compound	space group	case	method	remark	result	experiment
ScMoO4F	Pnma	-	HSE06	-	formation energy -2.86 eV per atom	-
GaHf$_3$N$_5$	C2/m	-	r2SCAN	-	calculated least direct gap 1.22 eV	-
Ti2AlC MAX phase	P63/mmc	-	r2SCAN	-	bulk modulus 147 GPa	bulk modulus = 139.6 GPa (300 K, resonant ultrasound spectroscopy)
BaTiIrO6	P312, No. 149	-	r2SCAN	-	formation energy -2.19 eV per atom	-
Fe$_{14}$O$_{19}$(OH)$_4$	C2	-	r²SCAN+U+rVV10	-	density 4.65 g/cm³; energy above competing phases 52 meV/atom	-
SmCo4B4	P42/n, No. 86	-	r2SCAN	4f moments left out; the magnetic order is undecided	largest atomic moment 0.47 μB; magnetisation 0.00 T; size of the spin polarisation at Fermi level 0.00 %; lead of parallel spins over the best other order -1 meV per magnetic atom	-
MgBe2P2	P-3m1	-	HSE06	-	calculated least direct gap 3.51 eV	-
Cu8In6RhSnO16	R-3m	temperature: 300	PET-OMAD, anharmonic (SCPH), on a structure that the potential relaxed and DFT didn't	-	lowest static frequency in the superlattice at 300 K by SCPH in a learned potential 21 cm⁻¹; static frequency of the softest mode that doubles the cell at 300 K by SCPH in a learned potential 21 cm⁻¹; anharmonicity σ, with zero-point motion, at 300 K by SCPH in a learned potential 0.26; vibrational free energy at 300 K by SCPH in a learned potential 17.7 meV per atom; temperature from which it is stable by SCPH in a learned potential 0.0 K; anharmonicity σ, without zero-point motion, at 300 K by SCPH in a learned potential 0.24	-
ThZr$_3$Pt$_4$	Pmma	-	r2SCAN	-	bulk modulus 162 GPa	-
Lu$_2$SnO$_4$	P2$_1$/c	-	r²SCAN+rVV10	-	volume 14.1 Å³ per atom	-
InGaGeTe	Pmma	(012) surface	r²SCAN+rVV10	-	surface energy 0.63 J/m²	-
Sm$_{16}$AsS$_{15}$	P4/mmm	-	r2SCAN	4f moments left out	net magnetic moment 0.00 μB per atom	-